Within LDA, Ta<sub>2</sub>Zr<sub>2</sub>CN (space group No. 10) is found to have a calculated band gap of 0.00 eV. TaCoNiCu (space group Pmmm) was studied in HSE06, where its calculated band gap equals 0.00 eV. Within PBEsol, MgBaPH (space group No. 186) (-3% (0001) biaxial strain) is found to have a calculated band gap of 0.96 eV. MgGeZn<sub>3</sub>O<sub>5</sub> (space group No. 44) was studied in HISS, where its calculated band gap equals 1.40 eV. AlNi<sub>4</sub>Ta<sub>2</sub>Ge<sub>5</sub> (space group No. 139) was studied in HSE06, where its calculated band gap equals 0.00 eV. Within HSE06, PbAl2SnO6 (space group Amm2) is found to have a calculated band gap of 2.70 eV. Ga<sub>2</sub>CoNb (space group No. 123) (uniaxial ε_[100] = -3%, ε<sub>⊥</sub> = 0) was studied in HSE12s, where its calculated band gap equals 0.00 eV. Within ωB97X, Ca<sub>3</sub>SiO (space group No. 74) is found to have a calculated band gap of 4.07 eV. In the lab, it shows a band gap of 0.87 eV (powder, diffuse reflectance). Hg<sub>3</sub>SSe<sub>2</sub> (space group No. 157) was studied in HSE06, where its calculated band gap equals 0.00 eV. Within HSE06, Ba<sub>4</sub>N<sub>2</sub>Se (space group No. 63) is found to have a calculated band gap of 1.00 eV. ZnMgTi<sub>2</sub>Sc<sub>4</sub>N<sub>2</sub> (space group No. 139) was studied in HSE06, where its calculated band gap equals 0.00 eV. Within HSE06, Zn<sub>2</sub>HgMg<sub>2</sub>Se<sub>5</sub> (space group No. 160) (under uniaxial strain of +2% in the [11-20] direction) is found to have a calculated band gap of 1.42 eV. Ga<sub>2</sub>PdCaGe (space group No. 107) was studied in HSE03, where its calculated band gap equals 0.00 eV. Within HSE06, Cu2In (space group C2/c) (+1.2% biaxial strain in the (010) plane) is found to have a calculated band gap of 0.00 eV. MoCaO<sub>4</sub> (space group No. 141) was studied in HSE06, where its calculated band gap equals 5.27 eV. As measured, MoCaO4 (tetragonal scheelite, I41/a) has a band gap of 4.5 eV (single crystal, optical absorption). Within rVV10, Ga<sub>2</sub>Ti<sub>2</sub>La (space group No. 139) is found to have a calculated band gap of 0.00 eV. Within HSE06, Pd<sub>2</sub>CaSb (space group No. 166) is found to have a calculated band gap of 0.00 eV. BeZn2Te3 (space group Cmc21) was studied in HSE06, where its calculated band gap equals 2.68 eV. Within LDA, Sc2Rh4CuPtB2 (space group I4/mmm) is found to have a calculated band gap of 0.00 eV. SnTi<sub>3</sub>O<sub>8</sub> (space group No. 215) was studied in HSE12s+SOC, where its calculated band gap equals 4.32 eV. Within r²SCAN+D3(BJ), Tl2O2ClI (space group Pmm2) (+3.6% biaxial strain in the (001) plane, other dimensions held) (remark: doubtful: the gap is so narrow that the bands may be crossed or inverted) is found to have a calculated band gap of 0.13 eV. CaKSb (space group No. 129) was studied in HSE06, where its calculated band gap equals 2.15 eV. Within HSE06, ZnBeSTe (space group No. 160) (under uniaxial strain of +0.8% in the [0001] direction) is found to have a calculated band gap of 1.69 eV. ZnO (+2.4% (10-10) biaxial strain) was studied in DD-r²SCANH, where its calculated band gap equals 3.14 eV. In the lab, unstrained ZnO (P63mc) shows a band gap of 3.3 eV (298 K).